Task: estimate the HSE06 hybrid DFT result for AsSSi (No. 52).
Answer: theoretical band gap 2.99 eV

Task: estimate the HSE06 hybrid DFT result for Cs2HfSe3 (No. 63).
Answer: theoretical band gap 2.37 eV

Q: What does HSE06 hybrid DFT give for GaKTe2 (No. 122)?
A: The theoretical band gap is 2.13 eV.

Q: What does HSE06 hybrid DFT give for CuRhS4Sn (No. 91)?
A: The theoretical band gap is 2.16 eV.

Q: What does r²SCANh give for Hf7O32SiSn8 (No. 69)?
A: The theoretical band gap is 3.97 eV.

Q: What does HSE06 hybrid DFT give for LaO4Sb (No. 14)?
A: The theoretical band gap is 4.08 eV.

Q: What does r²SCANh give for kesterite Ag2Se4SiZn?
A: The theoretical band gap is 2.03 eV.

Q: What does HSE06 hybrid DFT give for AlBiCdTe (No. 31)?
A: The theoretical band gap is 0.78 eV.

Q: What does evGW0 give for GeO8Ti3 (No. 21)?
A: The theoretical band gap is 4.61 eV.

Q: What does r2SCAN meta-GGA give for Fe3Mo6N2Ni (No. 4)?
A: The theoretical band gap is 0.00 eV.

Q: What does HSE06 hybrid DFT give for Bi3ScO6 (R-3)?
A: The theoretical band gap is 3.44 eV.

Task: estimate the HSE06 hybrid DFT result for Hf7O16Si (No. 7).
Answer: theoretical band gap 6.24 eV

Q: What does HSE06 hybrid DFT give for BeN4Si2Zn (No. 82)?
A: The theoretical band gap is 4.79 eV.

Q: What does HSE06 hybrid DFT give for LaNaSe2 (No. 166)?
A: The theoretical band gap is 2.86 eV.

Task: estimate the HSE06 hybrid DFT result for SmP3O9 (C2221) (remark: 4f levels left out).
Answer: theoretical band gap 7.53 eV

Task: estimate the HSE06 hybrid DFT result for half-Heusler LiInSn (F-43m).
Answer: theoretical band gap 0.00 eV

Q: What does HSE06 hybrid DFT give for Ba24HfO72Pt3Ti20 (No. 156)?
A: The theoretical band gap is 3.52 eV.

Q: What does HSE06 hybrid DFT give for BaO6PdSe2 (No. 15)?
A: The theoretical band gap is 3.45 eV.
In experiments on it, the band gap is 2.15 eV (powder, diffuse reflectance absorption edge).

Q: What does r2SCAN meta-GGA give for keatite (O2Si) (No. 96)?
A: The theoretical band gap is 6.36 eV.
Measurements on O2Si (quartz, P3121) find a band gap of 9.0 eV (approximate).

Q: What does HSE06 hybrid DFT give for PbSi23Se48 (C2)?
A: The theoretical band gap is 1.52 eV.

Q: What does r2SCAN meta-GGA give for SrInAs (P4/nmm)?
A: The theoretical band gap is 0.00 eV.

Task: estimate the HSE06 hybrid DFT result for ecandrewsite (O3TiZn).
Answer: theoretical band gap 4.77 eV
In the lab, O3TiZn (R-3) shows a band gap of 3.06 eV.

Q: What does r2SCAN meta-GGA give for K2O7Ti3 (No. 11)?
A: The theoretical band gap is 3.50 eV.

Q: What does HSE06 hybrid DFT give for B2BaO4 (No. 60)?
A: The theoretical band gap is 6.46 eV.
When B2BaO4 (R3c) is measured, the band gap is 6.2 eV (direct).

Q: What does HSE06 hybrid DFT give for IrSb3 (No. 204)?
A: The theoretical band gap is 0.73 eV.

Task: estimate the HSE06 hybrid DFT result for Al2Te6Zn3 (No. 5).
Answer: theoretical band gap 2.27 eV

Q: What does HSE06 hybrid DFT give for Mg2VN3 (C2/c)?
A: The theoretical band gap is 0.47 eV.

Task: estimate the HSE06 hybrid DFT result for Ag2CdSe3SnTe (No. 8).
Answer: theoretical band gap 0.58 eV

Task: estimate the DD-r²SCANH with spin-orbit coupling result for 6H-perovskite Ba3MgO9Sb2.
Answer: theoretical band gap 6.23 eV

Q: What does HSE06 hybrid DFT give for Ba5OS4 (No. 79)?
A: The theoretical band gap is 3.23 eV.

Q: What does HSEsol give for VBe8Sn3Si4P16 (I-4)?
A: The theoretical band gap is 1.07 eV.

Q: What does r2SCAN meta-GGA give for CaNiSi2 (No. 63)?
A: The theoretical band gap is 0.00 eV.